| Compound | Space group | System | Functional | Result | experiment |
|---|---|---|---|---|---|
| Sr2CuZn2Sb3 | P63/mmc | at 1.5 GPa | HSE12 | calculated minimum direct band gap 0.361 eV | - |
| BiSb5Te9 | #156 | - | HSE06+D3(BJ) | calculated minimum direct band gap 0.473 eV | - |
| Ga2Al2PAs3 | #156 | uniaxially strained by +1% along [0001] | r2SCAN meta-GGA | calculated minimum direct band gap 1.587 eV | - |
| Zn3AsCl3 | Pm | - | HSE06 hybrid DFT | calculated minimum direct band gap 2.043 eV; reciprocal of the direction-averaged inverse hole effective mass 0.346 m_0 | - |
| xenon | #225 | P = 4 GPa | HISS | calculated minimum direct band gap 8.130 eV | Xe (solid, Fm-3m) at ambient pressure: band gap = 9.3 eV (55 K) |
| C9H3Cl2NO2S | #15 | - | DD-r2SCANH | calculated minimum direct band gap 5.210 eV | - |
| PbPtO3 | #63 | fixed BaPtO3 cell | GW (G₀W₀@r2SCAN) | calculated minimum direct band gap 1.369 eV | - |
| Cs4CuAgAs2 | C2/m | - | r2SCAN meta-GGA | calculated minimum direct band gap 1.331 eV | - |
| HAlSO5 | #15 | - | HSE06 hybrid DFT | calculated minimum direct band gap 8.359 eV; reciprocal of the direction-averaged inverse hole effective mass 2.272 m_0 | - |
| GaAl4PAs4 | R3m | +1.12% shear strain between [1-100] and [11-20] | HSE06 hybrid DFT | calculated minimum direct band gap 2.261 eV | - |
| RbNa2Ag3P2 | R-3m | - | DD-r2SCANH | calculated minimum direct band gap 1.266 eV | - |
| silver lanthanum double tungstate | #82 | uniaxially strained by +0.5% along [110] | HSE06 hybrid DFT | calculated minimum direct band gap 4.778 eV; strain energy 0.060 meV per atom; applied uniaxial stress (σ > 0 for tension) 0.385 GPa | - |
| AgAlS2 | P3m1 | -0.5% uniaxial strain along [11-20] | B3PW91 | calculated minimum direct band gap 3.199 eV | unstrained AgAlS2 (chalcopyrite, I-42d): band gap = 3.13 eV |
| H3CdSI3 | #1 | - | HSE06+D3(BJ) | calculated minimum direct band gap 3.124 eV | - |
| MgCdZnHgTe4 | #25 | uniaxially strained by +2% along [010] | PBEsol+D3 | calculated minimum direct band gap 0.681 eV | - |
| MgCd4Zn2Te7 | Imm2 | - | r2SCAN meta-GGA | calculated minimum direct band gap 1.435 eV | - |
| Sn2PtSe5S | #8 | - | r2SCAN+rVV10 | calculated minimum direct band gap 1.127 eV | - |
| MgSb2O6 | P-31m | - | HSE12 | calculated minimum direct band gap 4.855 eV | MgSb2O6 (P42/mnm): optical gap = 4.3 eV (powder, optical) |
| silver niobium oxide | #12 | - | RS-DDH | calculated minimum direct band gap 3.244 eV | AgNbO3 (Pbcm): band gap = 2.8 eV (polycrystal, UV-vis absorption) |
| cubic potassium niobium oxide | - | - | GGA-PBEsol | calculated minimum direct band gap 2.179 eV | - |
| selenium(IV) oxide | #19 | - | B1WC | calculated minimum direct band gap 4.826 eV | - |
| BaKBiTe3 | P21/m | - | GGA-PBEsol | calculated minimum direct band gap 1.285 eV | - |
| C10H10AuN2Se8 | #2 | - | B3PW91 | calculated minimum direct band gap 0.618 eV | - |
| BeAg2SiTe4 | #121 | - | r2SCAN meta-GGA | calculated minimum direct band gap 0.475 eV | - |
| ordered CBr0.5Cl0.5 | #15 | - | r2SCAN+D3(BJ) | calculated minimum direct band gap 3.051 eV | - |
| dimagnesium titanate | #139 | - | DFT-LDA | calculated minimum direct band gap 1.990 eV | - |
| GeAs4STe6 | #164 | +1.5% biaxial strain parallel to (0001), zero out-of-plane strain | HSE06 hybrid DFT | calculated minimum direct band gap 0.610 eV | - |
| BaSrNH | #186 | fixed BaCaNH cell | DD-r2SCANH | calculated minimum direct band gap 2.405 eV; median optical excitation energy 5.895 eV | - |
| CdSc2SnO6 | #146 | fixed MgSc2SnO6 cell | HSE06 hybrid DFT | calculated minimum direct band gap 4.662 eV; reciprocal of the direction-averaged inverse hole effective mass 1.666 m_0 | - |
| C2Br3N | #36 | P = 3 GPa | N12-SX | calculated minimum direct band gap 3.891 eV | - |
| ordered MgAs0.5P3.5 | #1 | uniaxially strained by -1% along [001] | HSE06 hybrid DFT | calculated minimum direct band gap 1.217 eV; strain energy 0.764 meV per atom; applied uniaxial stress (σ > 0 for tension) -1.205 GPa | - |
| wolframite-type gallium orthotantalate | - | +2% (010) biaxial strain | DD-RSH-CAM | calculated minimum direct band gap 6.455 eV | - |